DFT results

compound	space group	functional	computed band gap E_g [eV]	experiment
Li-La-Bi compound Li3LaBi2	P-3m1, No. 164	hybrid DFT (HSE06)	0.33	-
Br2 Cd2 F5 Rb3	I4/mmm, No. 139	hybrid DFT (HSE06)	4.49	-
yttrium orthoaluminate (YAlO3)	R-3c, No. 167	BEEF-vdW	5.12	-
lead bromochloride (PbBrCl)	Pnma, No. 62	r²SCAN+rVV10	3.87	-
Ba-Ac-Cu-Ga compound Ba2Ac2CuGa3	Pmm2, No. 25	DFT (r2SCAN)	0.00	-
platinum telluride (PtTe)	R-3m, No. 166	optB86b-vdW	0.00	band gap = 0 eV (a metal, no gap)
CsLi4Pb2Cl13	P-1	hybrid DFT (HSE06)	2.40	-
NaTe2O4Cl	P4/mmm	hybrid DFT (HSE06)	1.38	-